First-principles data

crystal	symmetry	case	measured	theory	remark	result
SnSi<sub>2</sub>	#141	-	-	SCAN	-	computed VBM–CBM gap 0.31 eV
Ca<sub>2</sub>SnF<sub>8</sub>	#12	-	-	r²SCAN	-	computed VBM–CBM gap 5.70 eV
OsHBr<sub>6</sub>	#12	P = 4 GPa	-	HSE06+D3(BJ)	-	computed VBM–CBM gap 1.01 eV
SrCaO<sub>2</sub>	#141	+1.5% axial strain in the [110] direction	-	r²SCAN	-	static dielectric constant 21.8
NaTe	#12	-	-	GGA-PBEsol	-	V/N 29.8 Å³/atom
ZrAs (zirconium monoarsenide)	#194	NiAs-type before relaxation	-	GGA-PBEsol	-	electron-phonon resistivity at 300 K 36.6 micro-ohm cm
LiTaIrGa	#216	-	-	GGA-PBEsol	-	conduction-band effective mass 0.36 m₀
BaSr<sub>2</sub>O<sub>3</sub>	#71	-	-	HSE	-	conduction-band effective mass 0.61 m₀
In<sub>3</sub>B<sub>2</sub>P<sub>2</sub>As<sub>3</sub>	#160	-	-	r²SCAN	without LO-TO splitting	highest optical phonon frequency at Γ 698 cm^-1
Ta<sub>6</sub>VCr<sub>2</sub>Co<sub>3</sub>	#71	-	-	GGA-PBEsol	-	bulk modulus B<sub>0</sub> 233 GPa
BaCaMo<sub>4</sub>O<sub>8</sub>	#38	+3.6% axial strain along [001] at fixed cross-section	-	r2SCAN+SOC	-	computed VBM–CBM gap 0.00 eV
Sb<sub>2</sub>S<sub>3</sub> (antimony trisulfide)	#14	(010) biaxial strain, ε = -1.6%	unstrained Sb2S3 (Pnma): volume = 24.22 Å³/atom (128 K, diffraction)	rVV10	-	V/N 26.0 Å³/atom
scheelite-type yttrium orthovanadate	-	-	YVO4 (zircon type, I41/amd): refractive index = 1.98 (at 589 nm, synthetic)	HSE06+BSE	-	E<sub>b</sub>^exc of the direct-exciton ground state 1.048 eV; excitation energy of the lowest-lying bright excitonic state 3.856 eV; RI at 589 nm (incl. excitons) 2.251
SrGeNb2O8	C2/m	-3% biaxial strain in the (001) plane	-	N12	-	lowest q = 0 optical phonon frequency ν<sub>opt</sub> (minus sign if imaginary) 51.05 cm^-1
Li<sub>3</sub>Nb<sub>2</sub>BiO<sub>9</sub>	#164	-	-	GGA-PBEsol	-	lowest q = 0 optical phonon frequency ν<sub>opt</sub> (minus sign if imaginary) -200.2 cm^-1; average electronic part of the relative permittivity 5.519; long-wavelength refractive index n<sub>∞</sub> averaged over polarisation directions 2.349
InP (indium phosphide)	-	(110) biaxial strain, ε = -1.5%	unstrained InP (F-43m): volume = 25.03 Å³/atom (diffraction)	GFN1-xTB (tight binding)	-	V/N 26.2 Å³/atom